Computed values

Q: What does r2SCAN meta-GGA give for Pd2Ag3 (#166)?
A: The volume is 16.2 Å³/atom.

Q: What does r2SCAN meta-GGA give for CsLuS2 (R-3m)?
A: The volume is 27.9 Å³/atom.

Task: estimate the r2SCAN meta-GGA result for Cs2PbCl2At2 (#139) (at 6 gigapascals).
Answer: volume 36.4 Å³/atom

Q: What does DFT-LDA give for GaAlNP (#156) (uniaxial [11-20] strain of -2.25%)?
A: The volume is 14.7 Å³/atom.

Q: What does r²SCAN+D3(BJ) give for Zn6SeS5 (#157)?
A: The volume is 19.8 Å³/atom.

Task: estimate the MEAM (force field) result for Pt (Fm-3m) (+2% uniaxial strain along [001]).
Answer: volume 15.1 Å³/atom
Measurements on unstrained Pt (Fm-3m) find a volume of 15.09 Å³/atom (diffraction).

Task: estimate the PET-OMAD-S (machine-learned potential) result for SrCa3Rh (#221).
Answer: volume 34.5 Å³/atom

Q: What does r²SCAN+SOC give for Al4N2PAs (I-42m)?
A: The volume is 15.2 Å³/atom.

Q: What does DFT (PBEsol) give for KLiAl2Si2 (#99)?
A: The volume is 22.5 Å³/atom.

Task: estimate the rev-vdW-DF2 result for CuNb2Sb3 (#115) (uniaxial [001] strain of -0.75%).
Answer: volume 19.8 Å³/atom

Task: estimate the HSE06 hybrid DFT result for Ta2ZrCN2 (#6).
Answer: volume 12.2 Å³/atom

Q: What does r2SCAN meta-GGA give for VNb (#129)?
A: The volume is 15.7 Å³/atom.

Task: estimate the DFT (PBEsol) result for Mg6LaZr (#123).
Answer: volume 23.5 Å³/atom

Q: What does PET-OMat-S (machine-learned potential) give for Ba2Au2Ag2SnGe3 (#5)?
A: The volume is 24.6 Å³/atom.

Q: What does HSE06 hybrid DFT give for Sr2YLaIr (#123)?
A: The volume is 39.0 Å³/atom.

Q: What does r2SCAN meta-GGA give for InHgBi2Sb2 (#6)?
A: The volume is 30.8 Å³/atom.

Task: estimate the DFT-LDA result for h-BN (P63/mmc) (at 2 GPa).
Answer: volume 8.2 Å³/atom
When BN (P63/mmc) at ambient pressure is measured, the volume is 9.04 Å³/atom (diffraction).

Task: estimate the OFR2 result for ZnMoSe4 (#13).
Answer: volume 21.8 Å³/atom

Task: estimate the DFT (PBEsol) result for chalcostibite CuSbS2 (uniaxial [001] strain of -1%).
Answer: volume 19.9 Å³/atom
As measured, unstrained CuSbS2 (Pnma) has a volume of 20.70 Å³/atom (diffraction).

Q: What does vdW-DF3-opt1 give for Ti2Co2Cu (#71)?
A: The volume is 12.9 Å³/atom.

Task: estimate the DFT (PBEsol) result for PbSiN2 (#122).
Answer: volume 13.5 Å³/atom

Q: What does DFT (PBEsol) give for Rb2CsKAg4S4 (C2/m) (+2% biaxial strain in the (100) plane)?
A: The volume is 27.0 Å³/atom.

Q: What does OFR2 give for Ti4RhPd (#123) ((001)-plane biaxial strain: -2%)?
A: The volume is 15.2 Å³/atom.

Q: What does HSE03 give for BaHgAsH (P4/nmm) (-0.5% biaxial strain in the (001) plane) (remark: doubtful: it relaxed to a cell whose proportions differ from the given one's by over 8%)?
A: The volume is 23.1 Å³/atom.